Computed values

K₂Te (dipotassium telluride) (Fm3̄m) (under 1 GPa pressure) was studied in DFT (r2SCAN), where its cell volume per atom equals 43.0 Å3/atom. Measurements on K2Te (Fm-3m) at ambient pressure find a volume of 46.50 Å³/atom (diffraction).
Within DFT (PBE), TiAgAl (P3m1) is found to have a calculated E_gap of 0.00 eV.
Within PBE+D3(BJ), AlB2Sb3 (P-6m2) is found to have an average DOS within approximately ±0.4 eV of the Fermi level of 0.333 states/eV per atom.
Within CHGNet 0.3.0 (machine-learned potential), CrSnF₆ (R3̄) is found to have a cell volume per atom of 14.5 Å3/atom.
Cs₂Sn₂Cl₃Br₃ (P4̄m2) was studied in PET-OMAD-S (machine-learned potential), where its cell volume per atom equals 35.8 Å3/atom.
ZrO2 (Pca21) (+1% biaxial strain in the (001) plane) was studied in PET-OMAD-S (machine-learned potential), where its cell volume per atom equals 11.4 Å3/atom. In the lab, unstrained ZrO2 (Pca21) shows a volume of 11.28 Å³/atom (diffraction).
Pt (platinum) was studied in DFT (PBEsol), where its elastic stiffness coefficient c44 equals 76.92 GPa, its Poisson's ratio from the Hill-averaged bulk and shear moduli equals 0.395, its aggregate compressional wave velocity VP equals 4.198 km s⁻¹, its S-wave velocity of the polycrystalline material equals 1.752 km s⁻¹ and its elastic Debye temperature θD equals 239.4 K. When it is measured, the C44 is 76.5 GPa (fcc), the Poisson's ratio is 0.38 (fcc), the longitudinal speed of sound is 3.96 km/s (polycrystal, 293 K), the transverse speed of sound is 1730 m/s, or 1.73 km/s (293 K) and the Debye temperature is 240 K (calorimetric, low-temperature limit).
Within DFT (PBE), alpha-trisilicon tetranitride (P31c) (-2.4% [112̄0] uniaxial strain) is found to have a cell volume per atom of 10.5 Å3/atom. Experiment gives unstrained Si3N4 (P31c) a volume of 10.49 Å³/atom (diffraction).
Cs2KAsI6 (Fm-3m) was studied in DFT (r2SCAN) (remark: doubtful), where its harmonic average of the effective mass of holes over crystal directions equals 1.191 m0.
Within DFT (PBEsol), PtTe (R3̄m) is found to have an average DOS within approximately ±0.2 eV of the Fermi level of 0.459 states/eV per atom and a Fermi velocity averaged over the Fermi surface of 8.239 10⁵ m/s.
HfZrTiSiO₈ (P2) (under biaxial strain of -1% in the (100) plane) was studied in DFT (PBE) (remark: doubtful), where its harmonic average of the effective mass of holes over crystal directions equals 2.757 m0.
Within PW91+U, Li4ZrTiSi2O10 (P4mm) (-1.2% biaxial strain in the (001) plane) is found to have a harmonic average of the effective mass of holes over crystal directions of 1.590 m0.
Within hybrid DFT (HSE06), Ba₃ZrOsO₇ (I4mm) is found to have a largest local magnetic moment (spin contribution) of 1.016 μB.
Within r²SCAN+D4, a two-dimensional structure of Sb₂Se₂Te (uniaxially strained in-plane by +2.25%, normal to a shortest lattice vector, remaining dimensions unchanged) is found to have a harmonic average of the effective mass of holes over crystal directions of 0.695 m0.
Within DFT (PBE), Sr₃MnP₃ (Cmce) is found to have an enthalpy of formation of -0.93 eV per atom.
MgSn₅O₆ (Cm) was studied in LAK (remark: doubtful: it includes the strain energy of another functional's geometry), where its enthalpy of formation equals -1.63 eV per atom.
Within DFT (PBEsol), BaSr₂Sn₃O₉ (P4/mmm) (under biaxial strain of +3% in the (001) plane) (remark: doubtful) is found to have a harmonic average of the effective mass of holes over crystal directions of 1.086 m0 and an E_strained − E_unstrained of 22.60 meV per atom.
Within DFT (PBEsol), cubic perovskite strontium tin oxide is found to have a cell volume per atom of 13.4 Å3/atom. Measurements on SrSnO3 (Pnma) find a volume of 13.07 Å³/atom (diffraction).
Within RPBE, B2 NiMn (Pm3̄m) is found to have an average DOS within approximately ±0.4 eV of the Fermi level of 0.771 states/eV per atom and a largest local magnetic moment (spin contribution) of 3.531 μB.
Within MACE-MPA-0+D3(BJ) (machine-learned potential), Ru₂PtNiGe₄ (Pm) is found to have an enthalpy of formation of -0.40 eV per atom.
Within DFT (PBE), SbGaN₂ (P4̄m2) is found to have a lowest zone-center optical phonon frequency (negative if imaginary) of 116.7 cm⁻¹.
Within DFT (r2SCAN), Nb (Im-3m) is found to have a cell volume per atom of 17.9 Å3/atom. In the lab, it shows a volume of 17.98 Å³/atom (diffraction).
Within DFT (PBEsol), InGaSe₂ (P4/mmm) (under biaxial strain of +4.5% in the (001) plane) is found to have an average DOS within approximately ±0.2 eV of the Fermi level of 0.396 states/eV per atom and a direction-averaged in-plane stress σip (positive for tension) of 3.777 GPa.
InTe (indium(II) telluride) (Fm3̄m) (under 6 GPa pressure) was studied in DFT (PBE), where its a-axis lattice constant equals 6.055 Å, its mass per unit volume equals 7.255 g cm⁻³, its mean nearest-neighbor separation equals 3.027 Å, its d_min(Te–first shell) equals 3.027 Å, its distance from tellurium to the furthest atom in its first coordination sphere equals 3.027 Å and its (V − V0)/V0 equals -10.68 %. In experiments on InTe (Fm-3m) at ambient pressure, a = 6.177 Å (298 K). In experiments on InTe (tetragonal, I4/mcm) at ambient pressure, the density is 6.29 g/cm³.
Within PET-OMat-S (machine-learned potential), L12 Ni3Ge (Pm-3m) is found to have a lowest zone-center optical phonon frequency (negative if imaginary) of 165.2 cm⁻¹.
Cd₃In₂GeO₈ (Cm) was studied in MACE-MPA-0 (machine-learned potential), where its cell volume per atom equals 14.2 Å3/atom.
Within DFT (PBE), MnCoNi₂ (Pmmm) (under biaxial strain of -0.8% in the (001) plane) (remark: not the ground state) is found to have a cell volume per atom of 11.3 Å3/atom.
C40 NbSi2 (P6222) was studied in DFT (PBE), where its average DOS within approximately ±0.2 eV of the Fermi level equals 0.391 states/eV per atom, its G_Hill equals 141.3 GPa, its E_VRH equals 334.1 GPa, its elastic stiffness coefficient c11 equals 348.0 GPa, its elastic stiffness coefficient c12 equals 69.39 GPa and its elastic stiffness coefficient c13 equals 77.91 GPa. In experiments on it, the shear modulus is 153.2 GPa (single crystal, resonant ultrasound spectroscopy), the Young's modulus is 362 GPa, the C11 is 380.2 GPa (single crystal, resonant ultrasound spectroscopy), the C12 is 75.9 GPa (single crystal, resonant ultrasound spectroscopy) and the C13 is 88.3 GPa (single crystal, resonant ultrasound spectroscopy).
EuAl₂Si₂ (P3̄m1) was studied in DFT-LDA, where its magnetic moment per atom equals 1.39 μB/atom. Experimentally, it has a saturation moment per atom of 1.4 μB (single crystal, in a saturating field, 2 K, SQUID magnetisation).
Cs2TaNbO6 (Pmm2) (-1.2% biaxial strain in the (001) plane) was studied in PET-MAD-S 1.6+D3(BJ) (machine-learned potential), where its cell volume per atom equals 17.7 Å3/atom.
Within GW (G₀W₀@PBE), CuAu-ordered GaAlN₂ (P4̄m2) (-1% [001] uniaxial strain) is found to have a calculated E_gap of 4.35 eV.
Within PET-OMAD-S (machine-learned potential), Na₄Au₂CSe (Amm2) (remark: without LO-TO splitting) is found to have an ω_max(Γ) of 573 cm⁻¹.